Simulation summary

Au8Zn3 [C2/m] by AM05 -> mean density of states in a window of roughly ±0.4 eV centred on EF 0.250 states/eV per atom
CsTlZn2P2 [P-3m1] by r2SCAN meta-GGA -> elastic stiffness c13 15.55 GPa, elastic stiffness c33 60.11 GPa, elastic stiffness c44 18.30 GPa, Poisson's ratio (Hill) 0.240, polycrystalline longitudinal sound velocity 3.753 km/s, transverse wave speed cT in a polycrystalline solid 2.195 km/s
Ag2CdSTe [P3m1] by PET-OMat-S (machine-learned potential) -> formation enthalpy -0.16 eV atom⁻¹
La4CoBi2 [P21/m] by SevenNet-l3i5 (machine-learned potential) (remark: doubtful: it relaxed to a cell whose proportions differ from the given one's by over 8%) -> average volume per atom 33.6 Å^3/atom
LiIrSn2O6 [R3] by HISS -> average volume per atom 11.0 Å^3/atom
NaSbTe2 [P1], P1 order with 58% unlike pairs by HSE06 hybrid DFT -> ρ_calc 5.096 g/cm^3, mean distance to the closest neighbouring atom 2.923 Å, lattice parameter a 7.680 Å, b 7.990 Å, c-axis length 9.026 Å; vs experiment: NaSbTe2 (cubic, Fm-3m): density = 5.24 g/cm³ (calculated from lattice parameters; quenched, metastable)
ScAg5 [C2/m] by GGA-PBEsol -> average volume per atom 17.3 Å^3/atom
Cu2GeTe3 [Imm2] by r2SCAN meta-GGA -> mean density of states in a window of roughly ±0.2 eV centred on EF 0.154 states/eV per atom, total-energy difference E − E_Cc -3.01 meV per atom
Co3Si [Cmcm] by PET-OMat-S (machine-learned potential) -> average volume per atom 10.7 Å^3/atom
TaPt7 [Fm-3m] by HSE06 hybrid DFT (remark: doubtful: it includes the strain energy of another functional's geometry) -> formation enthalpy -0.41 eV atom⁻¹
Mg5ZnS4TeSe [Pm] by GGA-PBEsol -> me* 0.23 m0
RbCuC2 [P4/mmm] by RPA@r²SCAN -> formation enthalpy 0.20 eV atom⁻¹
Be3ZnTe3S [Ima2] by r2SCAN meta-GGA -> average volume per atom 21.9 Å^3/atom
IrPtCu2Al2 [Fmm2] by rSCAN -> mean density of states in a window of roughly ±0.2 eV centred on EF 0.470 states/eV per atom
KLiNb2S6 [R3] by r2SCAN meta-GGA -> me* 1.24 m0
HfTa2W8 [C2/m], +1.5% uniaxial strain along [001] by HSEsol -> average volume per atom 16.3 Å^3/atom
RuAg2O2F4 [C2/m] by LDA+U -> computed band gap Eg 0.46 eV
Mn4HgGaC2 [P-6m2] by GGA-PBEsol -> average volume per atom 11.5 Å^3/atom
Co2Pd3Ni2 [R3m] by EAM (force field) -> average volume per atom 12.9 Å^3/atom
Al4SnSiTe2 [I-4] by GGA-PBEsol (remark: doubtful) -> me* 0.34 m0
InBi [P-6m2], uniaxial [0001] strain of -1% by r2SCAN meta-GGA -> lattice parameter a 3.409 Å, ρ_calc 9.081 g/cm^3, mean distance to the closest neighbouring atom 3.409 Å, d_min(In–first shell) 3.409 Å, mean ε_trans 0.391 %
Al5PSb4 [I-4], external pressure of 1.5 GPa by GGA-PBEsol (remark: doubtful) -> me* 0.32 m0
C4H5N3O2 [P1], +1.5% uniaxial strain along [100] by rVV10 -> average volume per atom 9.3 Å^3/atom; vs experiment: unstrained C4H5N3O2 (P1): volume = 9.69 Å³/atom (105 K, diffraction)
AgZn2GaS4 [C2] by GGA-PBEsol -> energy difference ΔE with respect to the I-42m ordered configuration 10.16 meV per atom
Cr3Fe [Cmcm], under biaxial strain of -1.6% in the (001) plane by MVS (remark: doubtful) -> net spin moment 0.39 μB/atom
Ag3AlGa2S6 [P31m], ordered, space group P31m, 67% unlike pairs by GGA-PBEsol -> median optical transition energy 4.448 eV
urea (CH4N2O), external pressure of 4 GPa by rVV10 -> harmonic mean of the directional hole effective masses 4.249 m0
SbSe2 [C2/m], at the lattice parameters of AsSe2 by DFT-LDA (remark: doubtful: the gap is so narrow that the bands may be inverted) -> harmonic mean of the directional hole effective masses 0.306 m0
VIr2NbO8 [Cmm2] by LDA+U -> computed band gap Eg 0.29 eV
CoGeF4 [C2/c] by GGA-PBEsol -> ⟨dNN⟩ (Co site, 6-fold coordination) 2.040 Å
UFe3B2 [P6/mmm], under biaxial strain of +3% in the (0001) plane by HSE06 hybrid DFT -> average volume per atom 10.7 Å^3/atom; vs experiment: unstrained UFe3B2 (P6/mmm): volume = 11.04 Å³/atom (diffraction)
Ga5Al2As4P3 [R3m] by GGA-PBEsol -> me* 0.09 m0